First-principles data

WTe$_2$ (tungsten ditelluride) (Pmn2$_1$, No. 31)
functional: r2SCAN+rVV10
cell length a: 3.500 Å
length of lattice vector b: 6.278 Å
unit cell dimension c: 14.383 Å
lab value: a = 6.282, c = 14.07 Å (Td orthorhombic, 300 K, powder XRD, on the paper's own axes)

hexagonal Laves phase GdRu$_2$
functional: r2SCAN+D3
spin moment per Gd atom: 7.16 μ_B
spin moment per Ru atom: 0.59 μ_B

Cs$_2$SnI$_6$ (cesium tin(IV) iodide) (Fm$\bar{3}$m, No. 225)
functional: revPBE+D3
atomic volume: 44.5 Å³/atom
lab value: volume = 43.67 Å³/atom (293 K, diffraction)

211 MAX phase vanadium aluminum carbide
functional: HSE06
single-crystal elastic constant C33: 350 GPa
single-crystal elastic constant C44: 161 GPa
single-crystal elastic constant C66: 136 GPa

rock-salt neodymium nitride
functional: revPBE+D3
atomic volume: 16.8 Å³/atom
lab value: volume = 16.87 Å³/atom (diffraction)

Magnéli phase tetratitanium heptoxide, at the r2SCAN+U geometry
functional: B3LYP
calculated bandgap: 1.50 eV
lab value: Ti4O7 (phase not stated): optical gap = 0.25 eV (low-temperature phase, approximate, optical absorption onset)

BaMnF$_4$ (barium manganese fluoride) (Cmc2$_1$, No. 36)
functional: MS2
incompressibility: 57 GPa

L21 Ni$_2$NbAl
functional: r2SCANh
net magnetic moment μ: 0.00 μB/atom

ErSi (erbium monosilicide) (Cmcm, No. 63)
functional: PBEsol
enthalpy of formation: -0.90 eV atom⁻¹

magnetite (iron(II,III) oxide)
functional: r2SCAN0
atomic volume: 10.5 Å³/atom
lab value: volume = 10.57 Å³/atom (293 K, diffraction)

α-manganese sulfate
functional: r2SCAN0
calculated bandgap: 7.35 eV

Sr$_2$ZnSn$_2$OS$_6$ (P$\bar{4}$2$_1$m, No. 113)
functional: LDA
cell length a: 9.514 Å
unit cell dimension c: 6.183 Å
lab value: a = 9.664, c = 6.33 Å (tetragonal)

α-gadolinium
functional: LDA
atomic volume: 28.9 Å³/atom
lab value: volume = 33.10 Å³/atom (diffraction)

nickelphosphide (trinickel phosphide)
functional: OFR2
spin moment per Ni atom: 0.00 μ_B

Ba$_2$B$_{10}$O$_{17}$ (P$\bar{1}$, No. 2)
functional: revPBE
remark: it relaxed far from the starting structure
enthalpy of formation: -2.45 eV atom⁻¹

Ti$_3$GeC$_2$ MAX phase
functional: PET-OMAD, harmonic, on a structure that the potential relaxed and DFT didn't
remark: without LO-TO splitting
highest Γ-point phonon frequency: 666 cm-1
lab value: highest zone-centre phonon = 664 cm⁻¹ (highest Raman-active mode, A1g, Raman spectroscopy)

NdFeO3 (Pnma)
functional: PBE+D3
remark: in its own antiferromagnetic order; 4f moments left out
net magnetic moment μ: 0.00 μB/atom

CsCl-type CsI (Pm-3m)
functional: rVV10
atomic volume: 46.9 Å³/atom
lab value: volume = 47.62 Å³/atom (diffraction)

monticellite (calcium magnesium orthosilicate) (Pnma, No. 62)
functional: r2SCAN
single-crystal elastic constant C66: 52.3 GPa

B2 HfRu
functional: AM05
enthalpy of formation: -0.76 eV atom⁻¹
lab value: formation enthalpy = -184 kJ/mol (by calorimetry)

Na$_2$ZnGe$_2$S$_6$ (Cc, No. 9)
functional: r2SCAN
energy required to separate the solid into free neutral atoms: 3.50 eV atom⁻¹

alpha-titanium aluminum carbide 312
functional: MS2
single-crystal elastic constant C33: 319 GPa
single-crystal elastic constant C44: 132 GPa
single-crystal elastic constant C66: 152 GPa

CaV$_2$O$_6$ (calcium metavanadate) (C2/m, No. 12)
functional: HSE06+D3
total (electronic + ionic) dielectric constant: 10.7
lab value: static permittivity = 10.2 (ceramic, microwave frequency)

Ni$_2$MnGa (Fm$\bar{3}$m, No. 225)
functional: optB88-vdW
spin moment per Ni atom: 0.36 μ_B
spin moment per Mn atom: 3.30 μ_B
lab value: ordered moment = 0.24 μB (L2_1, for Ni, extrapolated to 0 K, polarised neutron scattering), ordered moment = 2.74 μB (L2_1, for Mn, extrapolated to 0 K by fit, polarised neutron scattering)

orthorhombic OsB2 (Pmmn)
functional: AM05
polycrystalline shear modulus G: 175 GPa
polycrystalline Young's modulus E: 448 GPa
aggregate Poisson's ratio: 0.277
single-crystal elastic constant C11: 573 GPa
single-crystal elastic constant C12: 194 GPa
single-crystal elastic constant C13: 135 GPa
lab value: Young's modulus = 410 GPa (polycrystal, nanoindentation)

CdIn$_2$S$_4$ (cadmium indium sulfide) (Fd$\bar{3}$m, No. 227)
functional: PBEsol
total (electronic + ionic) dielectric constant: 13.4
lab value: static permittivity = 17

calcite-type manganese carbonate
functional: BLYP
polycrystalline shear modulus G: 38.7 GPa
polycrystalline Young's modulus E: 101 GPa
aggregate Poisson's ratio: 0.310
single-crystal elastic constant C11: 175 GPa
single-crystal elastic constant C12: 76.7 GPa
single-crystal elastic constant C13: 54.8 GPa
lab value: C11 = 224 GPa (Brillouin scattering), C12 = 93 GPa (Brillouin scattering), C13 = 76 GPa (Brillouin scattering)

B2 RhAl (Pm-3m)
functional: r2SCAN+D3
enthalpy of formation: -1.19 eV atom⁻¹
lab value: formation enthalpy = -1.102 eV/atom (powder, direct synthesis calorimetry)

hydrophilite (calcium chloride)
functional: PBEsol
atomic volume: 27.4 Å³/atom
lab value: volume = 28.09 Å³/atom (diffraction)

wurtz-stannite Cu$_2$MgSiS$_4$
functional: HSE06
calculated smallest direct gap: 3.06 eV
lab value: band gap = 3.2 eV (powder, UV/Vis/NIR diffuse reflectance)

rock-salt europium selenide
functional: B3LYP
enthalpy of formation: -2.31 eV atom⁻¹
lab value: formation enthalpy = -450.4 kJ/mol (298.15 K, derived from mean atomisation enthalpy, Knudsen effusion mass spectrometry)

B1 rubidium fluoride
functional: BLYP
atomic volume: 24.4 Å³/atom
lab value: volume = 22.43 Å³/atom (diffraction)